Q: What does PBEsol give for Al₆P₅As in C222 (under uniaxial strain of +0.8% in the [010] direction)?
A: The atomic volume is 21.0 Å³ per atom.

Q: What does HSE06 give for TaNi₅ in Cmmm?
A: The atomic volume is 11.5 Å³ per atom.

Q: What does PBEsol give for NaLiSe in F4̄3m?
A: The atomic volume is 22.0 Å³ per atom.

Q: What does PET-MAD-S 1.6 (machine-learned potential) give for BaSrF₂ in R3̄m (+1.5% (0001) biaxial strain)?
A: The atomic volume is 29.1 Å³ per atom.

Q: What does PBEsol give for Al6Si5 in R-3c?
A: The atomic volume is 19.0 Å³ per atom.

Task: estimate the PET-OMAD-S (machine-learned potential) result for ZnAlAsSe in R3m (-1.5% (0001) biaxial strain).
Answer: atomic volume 22.1 Å³ per atom

Task: estimate the SevenNet-l3i5 (machine-learned potential) result for PbB₂ZrS₅O in P1.
Answer: atomic volume 20.9 Å³ per atom

Task: estimate the MACE-MPA-0 (machine-learned potential) result for Mg₄SnSb in P4/mmm.
Answer: atomic volume 26.3 Å³ per atom

Task: estimate the PET-OMAD-S (machine-learned potential) result for Tl₄As₃Bi in Amm2.
Answer: atomic volume 32.6 Å³ per atom

Q: What does PBEsol give for Ca₂Rh₂Hg in Immm?
A: The atomic volume is 21.0 Å³ per atom.

Task: estimate the HSE06 result for MoNi₂ in Cmcm.
Answer: atomic volume 11.9 Å³ per atom

Task: estimate the HSE12s result for LaRuZnB₂ in I4̄m2.
Answer: atomic volume 15.0 Å³ per atom

Q: What does MACE-MPA-0 (machine-learned potential) give for BaRhSnGe₂ in I4mm?
A: The atomic volume is 23.7 Å³ per atom.

Q: What does HSE06 give for CaPdRhP₂ in I4̄m2?
A: The atomic volume is 15.9 Å³ per atom.

Q: What does HSE03 give for HfTiMnPt in P4mm?
A: The atomic volume is 15.6 Å³ per atom.

Q: What does r2SCAN+D3(BJ) give for Mg₃HgTe₄ in P4̄3m (under uniaxial strain of +3% in the [001] direction)?
A: The atomic volume is 33.7 Å³ per atom.

Q: What does GFN1-xTB (tight binding) give for TiGe₃C₄ in P3m1?
A: The atomic volume is 12.2 Å³ per atom.

Q: What does vdW-DF-cx give for TaVB₄ in P6/mmm (superlattice period 2 + 2)?
A: The atomic volume is 8.4 Å³ per atom.

Q: What does PET-OMat-S (machine-learned potential) give for MgZnHfTiN4 in P2/m?
A: The atomic volume is 10.7 Å³ per atom.

Q: What does PBEsol give for Cd₇S₃Te₄ in Imm2?
A: The atomic volume is 29.7 Å³ per atom.

Task: estimate the HSE06 result for V₄Pd in Fmmm.
Answer: atomic volume 13.4 Å³ per atom

Task: estimate the AM05 result for Sn₃Ge₂ in Imm2 (under 0.5 GPa pressure).
Answer: atomic volume 29.9 Å³ per atom

Q: What does BEEF-vdW give for Be₃CdS₃Se in R3m?
A: The atomic volume is 17.8 Å³ per atom.

Q: What does HISS give for Ag₃Al₅ in Amm2?
A: The atomic volume is 16.6 Å³ per atom.

Q: What does WC give for 6H-SiC in P63mc?
A: The atomic volume is 10.4 Å³ per atom.
Experimentally, it has a volume of 10.36 Å³/atom (6-layer polytype, diffraction).

Task: estimate the PBEsol result for ZrTiLiIn in P4mm.
Answer: atomic volume 18.3 Å³ per atom

Q: What does r²SCAN give for TlSe-type InGaTe₂ (under 4 GPa pressure)?
A: The atomic volume is 27.3 Å³ per atom.

Q: What does vdW-DF-cx give for GaInSe2 in R3m?
A: The atomic volume is 24.9 Å³ per atom.

Q: What does HSE06 give for HfPtCuSi2 in I-4m2?
A: The atomic volume is 15.0 Å³ per atom.

Q: What does PET-OMat-S (machine-learned potential) give for WRu₂In in P4/mmm?
A: The atomic volume is 16.1 Å³ per atom.

Q: What does SCAN give for Si₃C in P3m1 (under 10 GPa pressure)?
A: The atomic volume is 13.6 Å³ per atom.

Q: What does r²SCAN give for Zr₂TiCu in P4/mmm?
A: The atomic volume is 18.7 Å³ per atom.